Computed values

Formula  Symmetry  System  experiment  Theory  Remark  Result
KLi2P  Fm-3m  -  -  r2SCAN  -  volume 18.4 Å³/atom
TiMn2Ga  Fm-3m  same cell size and shape as WMn2Ga  -  MACE-MPA-0 (machine-learned potential)  -  lowest optical phonon at the zone centre (negative if imaginary) 216.5 cm⁻¹
Sr2HfAlO6  Fm-3m  -  -  OFR2  -  formation energy -3.11 eV/atom
K2AuCuS2  C2/m  -  -  HSE06  -  theoretical smallest direct gap 2.397 eV
Y2ScRh3  P4/mmm  -  -  PET-OMAD-S (machine-learned potential)  -  shear modulus (Hill average) 36.44 GPa; Young's modulus (Hill average) 99.21 GPa; elastic constant C11 157.9 GPa; elastic constant C12 93.33 GPa; elastic constant C13 102.4 GPa; elastic constant C33 162.1 GPa
V2AlC (vanadium aluminium carbide)  R-3m  -  V2AlC (P63/mmc): Debye temperature = 658 K (polycrystal, calorimetric, low-temperature heat capacity)  PBEsol  -  elastic Debye temperature 571.9 K
Cu2HgPbS2Te2  Fmm2  -  -  PBEsol  -  density of states within about 0.2 eV of the Fermi level 0.441 states/eV per atom; shear modulus (Hill average) 14.26 GPa; Young's modulus (Hill average) 39.46 GPa; Poisson's ratio (Hill average) 0.384; longitudinal speed of sound in a polycrystal 3.318 km/s; transverse speed of sound in a polycrystal 1.439 km/s
Al3SiCN3  Pm  -  -  AM05  doubtful: it includes the strain energy of another functional's geometry  formation energy -1.17 eV/atom
MgCuAl  Cmcm  -  -  GAM  doubtful: it relaxed to a cell whose proportions differ from the given one's by over 8%; without LO-TO splitting  highest zone-center phonon frequency 447 cm-1
Mg2Zn4S3Te3  P3m1  -  -  r2SCAN  doubtful  lattice thermal conductivity along the c axis at 300 K 3.298 W/(m K)
InGaAlP3  P3m1  (0001) biaxial strain, ε = +1%  -  HSE06  -  theoretical band gap 1.90 eV
CuAgZnSiSTe3  P1  -  -  optB88-vdW  -  volume 26.4 Å³/atom
HfTiIr2Cu2Ga2  P-4m2  -  -  HSE06  -  theoretical band gap 0.00 eV
VCuPd2  P4/mmm  -  -  SevenNet-0 (machine-learned potential)  -  highest zone-centre vibration of the computed cell 234.1 cm⁻¹
CaPb2Br6  R-3m  -  -  r2SCAN  doubtful: it includes the strain energy of another functional's geometry  formation energy -1.60 eV/atom
AlB3P3As  Pm  -  -  r2SCAN  -  volume 14.3 Å³/atom
KLiSnS2  C2/m  -  -  PET-MAD-S 1.6+D3(BJ) (machine-learned potential)  -  formation energy -1.17 eV/atom
WO3 (tungstic oxide)  P-421m  (100) biaxial strain, ε = -2.25%  -  HSE06  doubtful: two programs disagree under PBEsol  mean distance to the nearest neighbour 1.779 Å; shortest distance from O to its first shell of neighbours 1.747 Å; strain normal to the (100) plane 2.858 %
YLuCuO2  I4mm  -  -  MACE-MPA-0 (machine-learned potential)  -  lowest optical phonon at the zone centre (negative if imaginary) 24.44 cm⁻¹
LaZrZnCd  I4/mmm  -  -  HSE06  -  lowest optical phonon at the zone centre (negative if imaginary) 48.11 cm⁻¹
ScGeSbTe4  R3m  -  -  r²SCAN+SOC  doubtful: it includes the strain energy of another functional's geometry  formation energy -0.54 eV/atom
WNbMo4  P-3m1  -  -  HSE06  -  volume 15.8 Å³/atom
CoCu2SiSe4  I-42m  -  -  MACE-MPA-0 (machine-learned potential)  not the ground state; without LO-TO splitting  highest zone-center phonon frequency 349 cm-1
VRuIr2O8  Immm  -  -  TM  -  net magnetic moment 0.08 μB/atom
Sr3Cu2O5  Immm  -  -  r²SCAN-L  doubtful: it includes the strain energy of another functional's geometry  formation energy -2.11 eV/atom
ZrCuAg2  I-4m2  -  -  EAM (force field)  without LO-TO splitting  highest zone-center phonon frequency 193 cm-1
MgHgZn3Se5  R3m  -  -  PBEsol+D3  -  theoretical smallest direct gap 0.428 eV
Y3Sc2AlN6  C2/m  -  -  MACE-MPA-0 (machine-learned potential)  without LO-TO splitting  highest zone-center phonon frequency 596 cm-1
La3YIn4S12  Pm  -  -  PBEsol  -  mean electron effective mass 0.75 m_e
purple plague (AuAl2)  Fm-3m  (001) biaxial strain, ε = +1.2%  unstrained AuAl2 (Fm-3m): band gap = 0 eV (a metal, no gap)  HSE06  -  theoretical band gap 0.00 eV
BeLi2Cl4  I-42m  -  -  WC  doubtful  hole mass (harmonic mean over directions) 3.358 m_e
MgCdPbZnSe4  I-4  +1% uniaxial deformation along [110]  -  r2SCAN  -  lattice constant c 11.68 Å; density 5.234 g/cm³; mean distance to the nearest neighbour 2.562 Å; shortest distance from Se to its first shell of neighbours 2.459 Å; longest distance from Se to its first shell of neighbours 2.950 Å; mean transverse strain -0.491 %